compound  space group  case  experiment  theory  remark  result
pyrargyrite (Ag3SbS3)  -  +2.4% (0001) biaxial strain  -  DFT (LDA)  -  conduction-band effective mass 0.43 mₑ
ordered SbTe0.5Se0.5  P3m1  in the Bi2TeSe lattice  -  PBE+D3(BJ)  -  incompressibility 21 GPa
paraelectric LiNbO3  R-3c  -  LiNbO3 (hexagonal, R3c): formation enthalpy = -1365.2 kJ/mol, or -2.8299 eV/atom (298 K)  RPBE  doubtful: it includes the strain energy of another functional's geometry  ΔHf -2.44 eV/atom
Si3C  P-4m2  -  -  SevenNet-0 (machine-learned potential)  doubtful: it relaxed to a cell whose proportions differ from the given one's by over 8%; without LO-TO splitting  maximum zone-center phonon frequency (no LO-TO splitting) 613 cm⁻¹
B2 MgAu  Pm-3m  -  volume = 17.48 Å³/atom (diffraction)  DFT-PBE  -  atomic volume 18.1 Å^3/atom
calcite-type AlBO3  R-3c  -  -  DFT-r2SCAN  -  G_Hill 153.1 GPa; Hill-averaged Young's modulus 375.0 GPa; C11 534.5 GPa; C12 149.9 GPa; C13 93.28 GPa
Li8CoO6  P63cm  +2% uniaxial strain along [0001]  -  DFT-PBE  doubtful  net magnetic moment μ 0.07 μB per atom
Ca2TiSnO6  Pmm2  -  -  DFT-PBE  doubtful  conduction-band effective mass 1.31 mₑ
Mg6ZnO7  R-3m  [0001] axis strained uniaxially by +1.6%  -  DFT-PBE  -  unit cell dimension a 3.006 Å; cell parameter along the c axis 52.45 Å; crystal density 3.922 g/cm3; average distance from each atom to its closest neighbor 2.133 Å; shortest center-to-vertex distance in the Mg coordination polyhedron 2.118 Å; maximum first-shell bond length around magnesium 2.136 Å
Ag3Fe  Fm-3m  -  -  AM05  -  atomic volume 15.6 Å^3/atom
beta-CuAlO2  -  +3% biaxial strain in (010), no Poisson relaxation  -  WC  -  calculated minimum direct band gap 0.743 eV
BaTiAg2Sb4  P4mm  -  -  PET-OMAD-S (machine-learned potential)  -  incompressibility 56 GPa